Calculated properties

wurtzite InAs in P63mc by CHGNet 0.3.0 (machine-learned potential) → volume 29.7 Å³/atom [measured: InAs (F-43m): volume = 27.79 Å³/atom (diffraction)]
Cd2ZnTe3 in I-4m2, no. 119 by DFT (PBE) → volume 33.9 Å³/atom